Calculated properties

Crystal & Symmetry & System & experiment & Theory & Remark & Result \\
\hline
ordered Hf$_{0.75}$Ti$_{0.25}$N & #221 & - & - & PBEsol & - & density of states within about 0.2 eV of the Fermi level 0.372 states/eV per atom \\
B2 W$_{0.5}$Mo$_{0.5}$ & #221 & CsCl-type before relaxation & - & r²SCAN & - & density of states within about 0.2 eV of the Fermi level 0.485 states/eV per atom \\
ordered Hf$_{0.5}$Ti$_{0.5}$N & #187 & (10$\bar{1}$0) biaxial strain, ε = -2% & - & PBE & - & density of states within about 0.2 eV of the Fermi level 0.615 states/eV per atom; spin polarisation near the Fermi level 13.51 %; largest spin moment on one atom 0.406 μB \\
L12 Ag$_3$Au & - & at the lattice parameters of Ag$_3$In & - & PBE & - & density of states within about 0.2 eV of the Fermi level 0.274 states/eV per atom \\
Mn$_3$Pb$_2$V$_3$ & #6 & - & - & PBEsol & - & density of states within about 0.2 eV of the Fermi level 0.828 states/eV per atom; spin polarisation near the Fermi level 17.22 %; largest spin moment on one atom 2.045 μB \\
Se$_6$SnTaTi & #156 & pressure: 4 GPa & - & r²SCAN & - & density of states within about 0.2 eV of the Fermi level 0.291 states/eV per atom \\
CoMo$_2$Pt & #156 & - & - & PBEsol & - & density of states within about 0.2 eV of the Fermi level 0.986 states/eV per atom; mean Fermi velocity 3.325 10⁵ m/s; spin polarisation near the Fermi level -7.49 %; largest spin moment on one atom 0.736 μB \\
ordered Ge$_{0.2}$Sn$_{0.8}$ & #166 & +2.4% [010] uniaxial strain & - & r²SCAN & - & density of states within about 0.2 eV of the Fermi level 0.051 states/eV per atom \\
SnReSe$_4$ & P2/m & - & - & r²SCAN & - & density of states within about 0.2 eV of the Fermi level 0.413 states/eV per atom; spin polarisation near the Fermi level 18.23 %; largest spin moment on one atom 1.473 μB \\
Ca2SnPBr3 & P4/mmm & +1.5% uniaxial strain along [100], other dimensions held & - & r²SCAN & - & density of states within about 0.2 eV of the Fermi level 0.089 states/eV per atom; energy relative to the unstrained cell 1.676 meV/atom; uniaxial stress, positive in tension 1.240 GPa \\
ZrLiSiAs & P4/nmm & - & - & PBEsol & - & density of states within about 0.2 eV of the Fermi level 0.199 states/eV per atom \\
B2 RhAl & Pm-3m & - & - & rSCAN & - & density of states within about 0.2 eV of the Fermi level 0.258 states/eV per atom; mean Fermi velocity 5.986 10⁵ m/s \\
Ge$_4$NiPd$_2$Ru & #6 & - & - & optB86b-vdW & - & density of states within about 0.2 eV of the Fermi level 0.307 states/eV per atom \\
Mn$_3$Se$_2$ & #99 & strained +4.5% in shear between [100] and [001] & - & WC & - & density of states within about 0.2 eV of the Fermi level 0.913 states/eV per atom; spin polarisation near the Fermi level -20.79 %; largest spin moment on one atom 3.148 μB \\
antimony(III,V) oxide (SbO$_2$) & #141 & - & - & PBEsol & - & density of states within about 0.2 eV of the Fermi level 0.228 states/eV per atom; energy relative to the C2/c structure 211.8 meV/atom \\
Ag2Mg2CO & R3m & - & - & r²SCAN & - & density of states within about 0.2 eV of the Fermi level 0.209 states/eV per atom \\
Ca2FeSnO6 & P4/mmm & - & - & LDA & doubtful & density of states within about 0.2 eV of the Fermi level 0.133 states/eV per atom; spin polarisation near the Fermi level -32.88 % \\
Fe$_3$Mn$_2$Ni$_4$Pd & #99 & +1.5% [110] uniaxial strain & - & PBE & - & density of states within about 0.2 eV of the Fermi level 0.798 states/eV per atom; spin polarisation near the Fermi level -53.43 %; largest spin moment on one atom 3.549 μB; energy relative to the unstrained cell 1.175 meV/atom; uniaxial stress, positive in tension 1.913 GPa \\
CaSn2AsBi & P3m1 & - & - & LDA & - & density of states within about 0.2 eV of the Fermi level 0.568 states/eV per atom \\
Ni2Co5Pt3 & P3m1 & - & - & PBEsol & - & density of states within about 0.2 eV of the Fermi level 0.946 states/eV per atom; spin polarisation near the Fermi level -53.15 %; largest spin moment on one atom 1.853 μB \\
CoFe & #166 & - & - & PBEsol & doubtful & density of states within about 0.2 eV of the Fermi level 1.267 states/eV per atom; spin polarisation near the Fermi level -33.43 % \\
GaTi$_3$ & #123 & - & - & revPBE & - & density of states within about 0.2 eV of the Fermi level 1.355 states/eV per atom; mean Fermi velocity 2.515 10⁵ m/s \\
HfNi$_2$Si$_4$Zr & #6 & (001) biaxial strain, ε = +3% & - & r²SCAN & - & density of states within about 0.2 eV of the Fermi level 0.319 states/eV per atom \\
K2NiF4-type La$_2$NiO$_4$ & - & - & La2NiO4 (P42/ncm): ordered moment 1.7 μB (for Ni, roughly) & PBEsol & - & density of states within about 0.2 eV of the Fermi level 0.450 states/eV per atom; spin polarisation near the Fermi level -74.73 %; largest spin moment on one atom 0.810 μB \\